Calculations on monoclinic MoO5Zr [Pm, no. 6] ((010) plane strained biaxially by -1%) with GGA-PBEsol yield a lattice constant a of 3.883 Å, a lattice constant b of 3.769 Å, a lattice constant c of 6.412 Å, a density of 4.770 g/cm³, a mean distance to the nearest neighbour of 1.878 Å and a shortest distance from O to its first shell of neighbours of 1.759 Å.

Calculations on rhombohedral As2Ga4InSb3 [R3m, no. 160] ((0001) plane strained biaxially by +1%) with GGA-PBEsol yield a lattice constant a of 4.302 Å, a lattice constant c of 51.91 Å, a density of 5.442 g/cm³, a mean distance to the nearest neighbour of 2.560 Å, a shortest distance from In to its first shell of neighbours of 2.638 Å and a longest distance from In to its first shell of neighbours of 2.823 Å.

Calculations on rhombohedral CSiTaV [R3m, no. 160] (+2% axial strain in the [0001] direction) with GGA-PBE yield a lattice constant a of 3.018 Å, a lattice constant c of 19.87 Å, a density of 8.647 g/cm³, a mean distance to the nearest neighbour of 2.236 Å, a shortest distance from C to its first shell of neighbours of 2.026 Å and a longest distance from C to its first shell of neighbours of 2.175 Å.

With r²SCAN+D3(BJ), we obtain for monoclinic Mo4S3Se4Te [Cm, no. 8] (+0.8% axial strain in the [010] direction) a lattice constant a of 26.50 Å, a lattice constant b of 3.305 Å, a lattice constant c of 5.662 Å, a density of 6.330 g/cm³, a mean distance to the nearest neighbour of 2.470 Å and a shortest distance from Se to its first shell of neighbours of 2.514 Å.

Calculations on hexagonal AlO4P [P6_3mc, no. 186] ((0001) plane strained biaxially by -1.2%) with GGA-PBE yield a lattice constant a of 5.272 Å, a lattice constant c of 8.794 Å, a density of 1.913 g/cm³, a mean distance to the nearest neighbour of 1.558 Å, a shortest distance from Al to its first shell of neighbours of 1.725 Å and a longest distance from Al to its first shell of neighbours of 1.734 Å. When unstrained AlO4P (berlinite, P3121) is measured, the density is 2.56 g/cm³.

Calculations on rhombohedral BiO6Pb2Ta [R-3, no. 148] with GGA-PBE yield a lattice constant a of 6.152 Å, a lattice constant c of 14.21 Å, a density of 9.628 g/cm³, a mean distance to the nearest neighbour of 2.166 Å, a shortest distance from O to its first shell of neighbours of 2.015 Å and a longest distance from O to its first shell of neighbours of 2.015 Å.

Calculations on orthorhombic CoMoNbRu [Pmmm, no. 47] ((001) plane strained biaxially by +1.2%) with GGA-PBE yield a lattice constant a of 3.762 Å, a lattice constant b of 3.969 Å, a lattice constant c of 3.890 Å, a density of 9.976 g/cm³, a mean distance to the nearest neighbour of 2.706 Å and a shortest distance from Co to its first shell of neighbours of 2.706 Å.

Calculations on CoPt4Pd3Si8 [Pm] (+3.6% uniaxial strain along [100]) with r²SCAN yield a lattice constant a of 5.719 Å, a lattice constant b of 3.449 Å, a lattice constant c of 11.92 Å, a density of 9.765 g/cm³, a mean distance to the nearest neighbour of 2.391 Å and a shortest distance from Si to its first shell of neighbours of 2.303 Å.

With GGA-PBEsol, we obtain for cubic BaZrO3 [Pm-3m] (+2% uniaxial strain along [111]) a lattice constant a of 4.196 Å, a density of 6.219 g/cm³, a mean distance to the nearest neighbour of 2.267 Å, a shortest distance from Ba to its first shell of neighbours of 2.942 Å, a longest distance from Ba to its first shell of neighbours of 2.992 Å and a mean transverse strain of -0.538 %. When unstrained BaZrO3 (cubic perovskite, Pm-3m) is measured, a = 4.192 Å. When unstrained BaZrO3 (cubic, Pm-3m) is measured, the density is 6.26 g/cm³ (theoretical density).

With PBE+D3(BJ), we obtain for orthorhombic O4S3 [Pmmm, no. 47] a lattice constant a of 5.564 Å, a lattice constant b of 5.819 Å, a lattice constant c of 7.103 Å, a density of 2.313 g/cm³ and a mean distance to the nearest neighbour of 1.646 Å.

With GGA-PBE, we obtain for alpha-NaOH [Cmcm] a lattice constant a of 3.436 Å, a lattice constant b of 11.47 Å, a lattice constant c of 3.421 Å, a density of 1.971 g/cm³, a mean distance to the nearest neighbour of 1.426 Å and a shortest distance from Na to its first shell of neighbours of 2.331 Å. Experiment gives it a = 3.404 Å (alpha, orthorhombic, 300 K, Cmcm setting, synchrotron powder X-ray diffraction, on the paper's own axes) and a density of 2.03 g/cm³.

With r²SCAN, we obtain for ThRh2 [P63/mmc] (at 4.5 GPa) a lattice constant a of 4.667 Å, a lattice constant c of 5.860 Å, a density of 13.16 g/cm³, a mean distance to the nearest neighbour of 2.773 Å, a shortest distance from Rh to its first shell of neighbours of 2.694 Å and a longest distance from Rh to its first shell of neighbours of 3.067 Å. Experiment gives ThRh2 (Ni2In type, P63/mmc) at ambient pressure a = 4.629, c = 5.849 Å.

Calculations on SrPbZr2O6 [Pmm2] with GGA-PBE yield a lattice constant a of 4.158 Å, a lattice constant b of 8.349 Å, a lattice constant c of 4.272 Å, a density of 6.420 g/cm³, a mean distance to the nearest neighbour of 2.162 Å and a shortest distance from Sr to its first shell of neighbours of 2.705 Å.

With GGA-PBEsol, we obtain for rhombohedral CRh2W2 [R-3m, no. 166] a lattice constant a of 2.843 Å, a lattice constant c of 27.52 Å, a density of 15.14 g/cm³, a mean distance to the nearest neighbour of 2.341 Å, a shortest distance from C to its first shell of neighbours of 2.125 Å and a longest distance from C to its first shell of neighbours of 2.125 Å.

With GGA-PBEsol, we obtain for PtPdSi2 [Pmn21] a lattice constant a of 3.535 Å, a lattice constant b of 5.553 Å, a lattice constant c of 5.992 Å, a density of 10.10 g/cm³, a mean distance to the nearest neighbour of 2.424 Å and a shortest distance from Pd to its first shell of neighbours of 2.415 Å.

With GGA-PBE, we obtain for tetragonal Al4Co4MnNi11 [P4/mmm, no. 123] a lattice constant a of 3.530 Å and a lattice constant c of 18.10 Å.

With rVV10, we obtain for GeIn3SbSe7 [P3m1] a lattice constant a of 4.078 Å, a lattice constant c of 22.05 Å, a density of 5.709 g/cm³, a mean distance to the nearest neighbour of 2.792 Å, a shortest distance from Ge to its first shell of neighbours of 2.854 Å and a longest distance from Ge to its first shell of neighbours of 2.871 Å.

Calculations on hexagonal As3Co2Ni [P6_3/mcm, no. 193] with GGA-PBE yield a lattice constant a of 6.220 Å and a lattice constant c of 5.013 Å.

With PBE+U, we obtain for orthorhombic K2MnO3 [Cmcm, no. 63] a lattice constant a of 10.07 Å, a lattice constant b of 6.944 Å and a lattice constant c of 5.479 Å.

With GGA-PBEsol, we obtain for monoclinic Al6FeMo [C2/m, no. 12] a lattice constant a of 8.904 Å, a lattice constant b of 3.631 Å, a lattice constant c of 7.791 Å, a density of 4.604 g/cm³, a mean distance to the nearest neighbour of 2.641 Å and a β of the conventional cell of 116.1 °.

Calculations on trigonal ordered Hg0.5Zn0.5Se [P3m1, no. 156] ((0001) plane strained biaxially by +1.6%) with r²SCAN yield a lattice constant a of 4.237 Å, a lattice constant c of 34.22 Å, a density of 6.617 g/cm³, a mean distance to the nearest neighbour of 2.539 Å, a shortest distance from Hg to its first shell of neighbours of 2.643 Å and a longest distance from Hg to its first shell of neighbours of 2.661 Å.

Calculations on trigonal MoReS3Se [P3m1, no. 156] ((0001) plane strained biaxially by -1%) with PBE+D3(BJ) yield a lattice constant a of 3.102 Å, a lattice constant c of 12.43 Å, a density of 7.333 g/cm³, a mean distance to the nearest neighbour of 2.414 Å, a shortest distance from Re to its first shell of neighbours of 2.362 Å and a longest distance from Re to its first shell of neighbours of 2.589 Å.

With GGA-PBE, we obtain for orthorhombic AlDy2Fe2Ge4 [Cmce, no. 64] a lattice constant a of 5.525 Å, a lattice constant b of 15.11 Å and a lattice constant c of 7.490 Å.

With GGA-PBEsol, we obtain for tetragonal As2Ga4NP [I-4, no. 82] ((001) plane strained biaxially by +2%) a lattice constant a of 5.437 Å, a lattice constant c of 10.25 Å, a density of 5.191 g/cm³, a mean distance to the nearest neighbour of 2.166 Å, a shortest distance from P to its first shell of neighbours of 2.355 Å and a longest distance from P to its first shell of neighbours of 2.355 Å.

Calculations on monoclinic Si6TaWZr [P2, no. 3] (+1.5% axial strain in the [010] direction) with GGA-PBEsol yield a lattice constant a of 4.755 Å, a lattice constant b of 6.682 Å, a lattice constant c of 4.769 Å, a density of 7.857 g/cm³, a mean distance to the nearest neighbour of 2.580 Å and a shortest distance from W to its first shell of neighbours of 2.587 Å.

With GGA-PBE, we obtain for monoclinic BiGePd2 [Cm, no. 8] a lattice constant a of 7.059 Å, a lattice constant b of 8.517 Å, a lattice constant c of 5.431 Å, a density of 10.55 g/cm³, a mean distance to the nearest neighbour of 2.718 Å and a β of the conventional cell of 107.5 °.

With PBE+U, we obtain for MgTiCrO5 [P-1] a lattice constant a of 5.276 Å, a lattice constant b of 5.975 Å and a lattice constant c of 7.120 Å.

Calculations on trigonal ordered HfS0.5Se1.5 [P-3m1, no. 164] ((0001) plane strained biaxially by -1%) with PBE+D3(BJ) yield a lattice constant a of 3.648 Å, a lattice constant c of 24.10 Å, a density of 7.483 g/cm³, a mean distance to the nearest neighbour of 2.615 Å, a shortest distance from Hf to its first shell of neighbours of 2.533 Å and a longest distance from Hf to its first shell of neighbours of 2.667 Å.

Calculations on Cr [Im-3m] with GGA-PBEsol yield a lattice constant a of 2.812 Å, a density of 7.765 g/cm³ and a mean distance to the nearest neighbour of 2.435 Å. In experiments on it, a = 2.88 Å (bulk) and the density is 7.19 g/cm³ (at STP).

Calculations on rhombohedral Al2BiSb [R3m, no. 160] with GGA-PBEsol yield a lattice constant a of 4.417 Å, a lattice constant c of 21.65 Å, a density of 5.240 g/cm³ and a mean distance to the nearest neighbour of 2.687 Å.

With GGA-PBEsol, we obtain for willemite-II N4Si3 ((111) plane strained biaxially by +1.2%) a lattice constant a of 6.497 Å, a density of 3.397 g/cm³, a mean distance to the nearest neighbour of 1.754 Å, a shortest distance from N to its first shell of neighbours of 1.753 Å, a longest distance from N to its first shell of neighbours of 1.764 Å and a strain normal to the (111) plane of -0.515 %. Experimentally, unstrained N4Si3 (amorphous) has a density of 3.1 g/cm³ (298 K).

With GGA-PBEsol, we obtain for monoclinic InSbTe3 [Cm, no. 8] (at a pressure of 0.5 GPa) a lattice constant a of 13.40 Å, a lattice constant b of 4.256 Å, a lattice constant c of 6.531 Å, a density of 5.873 g/cm³, a mean distance to the nearest neighbour of 2.793 Å and a shortest distance from In to its first shell of neighbours of 2.793 Å.